Simulation summary

Q: What does DFT-HSE06 give for CoW$_3$P$_6$O$_{24}$ [R3]?
A: The largest sphere-integrated Co moment magnitude is 2.66 Bohr magnetons and the largest sphere-integrated W moment magnitude is 0.45 Bohr magnetons.

Q: What does DFT-HSE06 give for Mn$_6$O$_{11}$F [Amm2]?
A: The largest sphere-integrated Mn moment magnitude is 3.15 Bohr magnetons and the largest sphere-integrated O moment magnitude is 0.10 Bohr magnetons.

Task: estimate the DFT-HSE06 result for Sr4Ti3VO12 [I4/mmm].
Answer: largest sphere-integrated V moment magnitude 0.78 Bohr magnetons

Task: estimate the DFT-HSE06 result for MoAg$_3$Br$_6$Cl$_2$ [C2/m].
Answer: largest sphere-integrated Mo moment magnitude 1.62 Bohr magnetons, largest sphere-integrated Cl moment magnitude 0.14 Bohr magnetons and largest sphere-integrated Ag moment magnitude 0.13 Bohr magnetons

Task: estimate the DFT-HSE06 result for Na$_6$Cu$_9$P$_8$O$_{32}$ [P$\bar{1}$].
Answer: largest sphere-integrated Cu moment magnitude 0.78 Bohr magnetons

Task: estimate the DFT-HSE06 result for molybdenum tribromide [P6$_3$/mcm].
Answer: largest sphere-integrated Mo moment magnitude 2.14 Bohr magnetons

Task: estimate the DFT-HSE06 result for V$_4$Mn$_2$MgO$_{12}$ [C2].
Answer: largest sphere-integrated Mn moment magnitude 4.21 Bohr magnetons and largest sphere-integrated V moment magnitude 0.71 Bohr magnetons

Q: What does DFT-HSE06 give for V$_6$NS$_2$ [C2/m]?
A: The largest sphere-integrated V moment magnitude is 1.28 Bohr magnetons.

Task: estimate the DFT-HSE06 result for Rb$_4$CsP$_4$ [C2/m].
Answer: largest sphere-integrated P moment magnitude 0.11 Bohr magnetons

Q: What does DFT-HSE06 give for Fe$_5$O$_7$F$_3$ [Pmn2$_1$]?
A: The largest sphere-integrated Fe moment magnitude is 3.92 Bohr magnetons and the largest sphere-integrated O moment magnitude is 0.15 Bohr magnetons.

Task: estimate the DFT-HSE06 result for CrAgF$_7$ [Pnma].
Answer: largest sphere-integrated Cr moment magnitude 0.83 Bohr magnetons and largest sphere-integrated Ag moment magnitude 0.59 Bohr magnetons

Task: estimate the DFT-HSE06 result for PdCa$_2$K$_3$O$_6$ [C2/m].
Answer: largest sphere-integrated Pd moment magnitude 0.40 Bohr magnetons and largest sphere-integrated O moment magnitude 0.12 Bohr magnetons

Task: estimate the DFT-HSE06 result for VMg$_{14}$SrO$_{16}$ [Pmmm].
Answer: largest sphere-integrated V moment magnitude 2.12 Bohr magnetons

As measured, Cu3CaGe4O12 (Im-3) has an ordered moment of 1.1 μB (polycrystal, for Cu, 5 K, SQUID saturation magnetization per Cu).
Task: estimate the DFT-HSE06 result for Cu$_3$CaGe$_4$O$_{12}$ [Im$\bar{3}$].
Answer: largest sphere-integrated Cu moment magnitude 0.75 Bohr magnetons

Q: What does DFT-HSE06 give for CrFe$_2$Cl$_8$ [Cm]?
A: The largest sphere-integrated Fe moment magnitude is 3.89 Bohr magnetons, the largest sphere-integrated Cr moment magnitude is 2.75 Bohr magnetons and the largest sphere-integrated Cl moment magnitude is 0.22 Bohr magnetons.

Task: estimate the DFT-HSE06 result for Cd$_3$YbO$_4$ [Cmmm].
Answer: largest sphere-integrated Yb moment magnitude 0.42 Bohr magnetons

In the lab, CuCaO2 (P4/mmm) shows an ordered moment of 0.51 μB (for Cu).
Task: estimate the DFT-HSE06 result for CuCaO$_2$ [C2/m].
Answer: largest sphere-integrated Cu moment magnitude 0.71 Bohr magnetons and largest sphere-integrated O moment magnitude 0.14 Bohr magnetons

Task: estimate the DFT-HSE06 result for MoCaKCl$_6$ [P$\bar{3}$1c].
Answer: largest sphere-integrated Mo moment magnitude 2.13 Bohr magnetons

Task: estimate the DFT-HSE06 result for CdHgNaF$_6$ [Pc].
Answer: largest sphere-integrated Hg moment magnitude 0.34 Bohr magnetons and largest sphere-integrated F moment magnitude 0.17 Bohr magnetons

Task: estimate the DFT-HSE06 result for ZnRb$_2$CsF$_6$ [P2$_1$/c].
Answer: largest sphere-integrated Zn moment magnitude 0.30 Bohr magnetons and largest sphere-integrated F moment magnitude 0.19 Bohr magnetons

Task: estimate the DFT-HSE06 result for OsPaBa$_2$O$_8$ [P$\bar{1}$].
Answer: largest sphere-integrated Os moment magnitude 0.37 Bohr magnetons and largest sphere-integrated O moment magnitude 0.11 Bohr magnetons

Q: What does DFT-HSE06 give for PbNbP$_2$O$_8$ [C2/m]?
A: The largest sphere-integrated Nb moment magnitude is 0.47 Bohr magnetons.

Task: estimate the DFT-HSE06 result for VNb$_3$Mn$_2$O$_{12}$ [Pc].
Answer: largest sphere-integrated Mn moment magnitude 4.19 Bohr magnetons and largest sphere-integrated V moment magnitude 0.15 Bohr magnetons

Task: estimate the DFT-HSE06 result for Ag3ThBr8 [R-3m].
Answer: largest sphere-integrated Br moment magnitude 0.18 Bohr magnetons and largest sphere-integrated Ag moment magnitude 0.12 Bohr magnetons